Computed values

PET-MAD-S 1.6+D3(BJ) (machine-learned potential) run on monoclinic WSSe in Pm, #6, +1.5% [001] uniaxial strain finished: average volume per atom = 19.6 A^3/atom
vdW-DF-C09 run on tetragonal MnRu4Pb3 intermetallic in I4/mmm, #139 finished: net spin moment = 0.00 μ_B/atom
B1WC run on trigonal BaPb2Te3 (barium lead telluride) in P-3m1, #164 finished: calculated band-gap energy = 1.81 eV
PBEsol+DMFT run on Nb2MoWS8 in Pmm2 finished: calculated band-gap energy = 0.00 eV
r2SCAN+rVV10 run on trigonal W2TiMoS8 (tungsten titanium molybdenum sulfide) in P3m1, #156 finished: density = 5.788 g/cm^3, mean nearest-neighbour (NN) spacing = 2.411 Å, cell length a = 3.208 Å, unit-cell parameter c = 24.71 Å, mean distance d_avg of the 3 nearest atoms from the S site = 2.411 Å
PET-MAD-S 1.6 (machine-learned potential) run on monoclinic PbSnCaSrTe4 in P2/m, #10 finished: G_Hill = 23.48 GPa, E_VRH = 58.46 GPa, ν_H = 0.245, polycrystalline longitudinal sound velocity = 3.459 km s⁻¹, polycrystalline transverse sound velocity = 2.011 km s⁻¹, Debye temperature from elastic constants = 204.1 K
DFT (PBEsol) run on CrV2MoO6 in R3, -2.4% biaxial strain in the (0001) plane, other dimensions held finished: mean nearest-neighbour (NN) spacing = 1.919 Å, min. Cr–1NN distance = 1.901 Å, maximum distance from Cr to its first-shell neighbors = 1.964 Å
r2SCAN meta-GGA run on rhombohedral Fe3IrSi4 (iron iridium silicide) in R3, #146 finished: calculated band-gap energy = 0.00 eV
PBEsol+SOC run on Er2CF2 in P-3m1 finished: maximum site-projected spin moment = 2.579 μB, largest single-atom μ_orb (magnitude) = 3.212 μB
BEEF-vdW run on trigonal Pt2PdSe6 (platinum palladium selenide) in P-31m, #162, +1.5% [11-20]/[1-100] shear strain finished: density of electronic states g(E) within roughly 0.2 eV on either side of the Fermi level = 0.275 states/eV per atom, energy relative to the unstrained structure = 0.681 meV per atom, τ_shear = 0.662 GPa
HSE06+D3(BJ) run on monoclinic AuAgBr5 (gold silver bromide) in C2/m, #12, -1.6% (100) biaxial strain (remark: doubtful: the k-mesh, or the interpolation on it, may be too coarse) finished: density of electronic states g(E) within roughly 0.2 eV on either side of the Fermi level = 0.064 states/eV per atom
PET-OMat-S (machine-learned potential) run on rhombohedral Pb7SSe4Te2 in R-3m, #166 (remark: without LO-TO splitting) finished: highest optical phonon frequency at Γ = 185 cm^-1
r2SCAN meta-GGA run on orthorhombic ScAgZrSe4 (scandium silver zirconium selenide) in Imma, #74 finished: ΔE_f = -1.42 eV per atom
optB88-vdW run on rhombohedral Pb4GeS2Se3 in R-3m, #166 finished: ΔE_f = -0.61 eV per atom
PET-MAD-S 1.6 (machine-learned potential) run on InBPSb in P2221 (remark: doubtful: it relaxed to a cell whose proportions differ from the given one's by over 8%) finished: average volume per atom = 21.0 A^3/atom
GFN1-xTB (tight binding) run on monoclinic Zr4PSe5 in C2/m, #12 finished: density of electronic states g(E) within roughly 0.2 eV on either side of the Fermi level = 3.619 states/eV per atom
r2SCAN+D3(BJ) run on rhombohedral Se in R-3m, #166, under 8 GPa pressure finished: volumetric strain = -17.52 %
AM05 run on tetragonal Zr4Ti4CuAg3 intermetallic in I4mm, #107 (remark: doubtful: it includes the strain energy of another functional's geometry) finished: ΔE_f = -0.05 eV per atom
rVV10 run on trigonal TaZrSTe3 in P3m1, #156, +3% (0001) biaxial strain finished: average volume per atom = 28.4 A^3/atom
r2SCAN meta-GGA run on rhombohedral GaIn3BAs5 in R3m, #160 finished: cell length a = 4.090 Å, unit-cell parameter c = 50.62 Å, density = 5.433 g/cm^3, mean nearest-neighbour (NN) spacing = 2.432 Å
DFT (PBEsol) run on hexagonal Ti2Sn intermetallic in P63/mmc, #194, +3% [11-20] uniaxial strain finished: average volume per atom = 18.0 A^3/atom; vs experiment: unstrained Ti2Sn (P63/mmc): volume 17.81 Å³/atom (diffraction)
DFT (PBEsol) run on orthorhombic Zr2BAs in Cmcm, #63 finished: density of electronic states g(E) within roughly 0.2 eV on either side of the Fermi level = 0.399 states/eV per atom, G_Hill = 95.98 GPa, E_VRH = 234.3 GPa, ν_H = 0.221, polycrystalline longitudinal sound velocity = 6.264 km s⁻¹, polycrystalline transverse sound velocity = 3.749 km s⁻¹
DFT (PBEsol) run on rhombohedral CaRuPb2O6 (calcium ruthenium lead oxide) in R-3, #148, +1.5% [1-100] uniaxial strain finished: average volume per atom = 13.6 A^3/atom
r2SCAN meta-GGA run on monoclinic In6NPAs4 in Pm, #6 finished: average volume per atom = 25.5 A^3/atom